GGA-PBEsol predicts that Nb₄CN₃ [P3̄m1, No. 164] ((112̄0) in-plane biaxial strain of -1.6%) has a volume of 10 Å³ per atom. r²SCAN gives ordered Cs₀.₅K₀.₅Br [P3̄m1, No. 164] ((0001) in-plane biaxial strain of -0.75%) a volume of 42 Å³ per atom. MACE-MPA-0 (machine-learned potential) predicts that W₆Mo [R3̄, No. 148] ((0001) in-plane biaxial strain of +1.5%) has a volume of 16 Å³ per atom. As measured, unstrained Au2P3 (C2/m) has a volume of 18.77 Å³/atom (diffraction). GGA-PBEsol gives Au₂P₃ [C2/m, No. 12] ([010] axis strained uniaxially by -0.8%) a volume of 19 Å³ per atom. PBE+D3(BJ) gives SnSSe [Cm] (-2% biaxial strain in the (001) plane) a volume of 23 Å³ per atom. GGA-PBEsol gives CdAuP3 [C2/m] (-3% biaxial strain in the (010) plane) a volume of 19 Å³ per atom. Measurements on unstrained FeNi2S4 (Fd-3m) find a volume of 15.14 Å³/atom (diffraction). PET-MAD-S 1.6 (machine-learned potential) gives violarite (FeNi2S4) [Fd-3m] (-1% biaxial strain in the (110) plane) a volume of 14 Å³ per atom. MACE-MPA-0 (machine-learned potential) predicts that cubic sodium bismuthide has a volume of 28 Å³ per atom. GGA-PBEsol gives ordered Ba₀.₅Ca₀.₅HfO₃ [P4/mmm, No. 123] a volume of 14 Å³ per atom. GGA-PBEsol gives Zr₄In₂BO [P3̄m1, No. 164] (pressurized to 2 GPa) a volume of 18 Å³ per atom. CHGNet 0.3.0 (machine-learned potential) gives ordered SrZr₀.₅Hf₀.₅O₃ [Amm2, No. 38] (pressurized to 2 GPa) (remark: doubtful) a volume of 14 Å³ per atom. GGA-PBE gives Rb3TaSe4 [I-42m] a volume of 47 Å³ per atom. GFN1-xTB (tight binding) gives ordered Sn₀.₅Ge₀.₅ [C2/m, No. 12] a volume of 20 Å³ per atom. RPBE predicts that Cu₃Mg₂CdP₄ [P4̄2m, No. 111] has a volume of 19 Å³ per atom. GGA-PBEsol gives CsNS [Amm2] a volume of 24 Å³ per atom. Measurements on unstrained WO2 (P21/c) find a volume of 11.09 Å³/atom (diffraction). GGA-PBEsol gives rutile tungsten dioxide ((001) in-plane biaxial strain of -1.2%) a volume of 11 Å³ per atom. r²SCAN predicts that MgNbO3 [Pm-3m] has a volume of 13 Å³ per atom. Experimentally, TlInS2 (P63/mmc) has a volume of 23.43 Å³/atom (diffraction). MACE-MPA-0 (machine-learned potential) predicts that thallium indium disulfide-III has a volume of 25 Å³ per atom. GFN1-xTB (tight binding) predicts that NbW3S8 [Pmm2] (+0.5% biaxial strain in the (010) plane) has a volume of 17 Å³ per atom. GGA-PBE gives Sc₄YN₅ [I4/mmm, No. 139] ([001] axis strained uniaxially by -1%) a volume of 12 Å³ per atom. GGA-PBE predicts that ordered In₀.₅Al₀.₅Sb [R3m, No. 160] (pressurized to 4 GPa) has a volume of 31 Å³ per atom. MACE-MPA-0 (machine-learned potential) predicts that CdHgZnS₃ [P3m1, No. 156] has a volume of 24 Å³ per atom. GGA-PBEsol gives Al₆PAs₅ [Pm, No. 6] ((001) in-plane biaxial strain of -1.5%) a volume of 22 Å³ per atom. Experimentally, InI (Cmcm) has a volume of 37.20 Å³/atom (diffraction). TPSS gives InI (indium(I) iodide) [Pm3̄m, No. 221] a volume of 36 Å³ per atom.